Computed values

- LiMgPdAl in F-43m: DFT (r2SCAN) cell volume per atom 15.2 Å³/atom
- NdZn in Pm-3m: DFT (r2SCAN) density 7.05 g cm⁻³, decomposition energy (negative if stable) -17 meV atom⁻¹, electronic density of states at the Fermi level N(EF) 1.04 per eV per atom
- rock-salt germanium selenide in Fm3̄m, No. 225: r²SCAN+rVV10 cell volume per atom 21.9 Å³/atom; vs measured: GeSe (Pnma): volume 22.91 Å³/atom (diffraction)
- As2 Pt1 Si2 in Pmmn, No. 59: HSE06 with spin-orbit coupling offset of the lowest direct bandgap above the fundamental bandgap (HSE06 hybrid functional with spin–orbit interaction) 0.49 eV, HSE06 band gap reduction due to spin-orbit coupling 0.06 eV
- LiGaTeCl2 in Pmn21: r²SCAN+rVV10 density 3.47 g cm⁻³, decomposition energy (negative if stable) 51 meV atom⁻¹, cohesive energy of the solid 3.28 eV/atom
- CeSiO4 in Cmcm: r²SCAN+rVV10 ΔHf -3.32 eV/atom; vs measured: CeSiO4 (I41/amd): formation enthalpy -1972 kJ/mol (powder, 298 K, oxide melt solution calorimetry)
- sodium calcium copper antimonide NaCa₂Cu₃Sb₃ in P6̄m2, No. 187: DFT (r2SCAN) density 5.05 g cm⁻³, decomposition energy (negative if stable) 24 meV atom⁻¹, cohesive energy of the solid 3.33 eV/atom, electronic density of states at the Fermi level N(EF) 0.22 per eV per atom
- barium hexafluorogermanate (BaGeF₆) in R3̄m, No. 166: DFT (r2SCAN) ΔHf -3.37 eV/atom
- barium niobium oxide Ba₃Nb₈O₂₁ in P6₃/mcm, No. 193: DFT (r2SCAN) (remark: the magnetic order is undecided) total magnetic moment per atom 0.09 μB per atom
- zirconium iron selenide Zr₆FeSe₂ in P6̄2m, No. 189: DFT (r2SCAN) cell volume per atom 19.5 Å³/atom
- Ag1 H2 P1 Se2 in C2/m, No. 12: rev-vdW-DF2 total magnetic moment per atom 0.00 μB per atom
- ScI2 in P-3m1: DFT-PBEsol density 5.14 g cm⁻³, electronic density of states at the Fermi level N(EF) 0.72 per eV per atom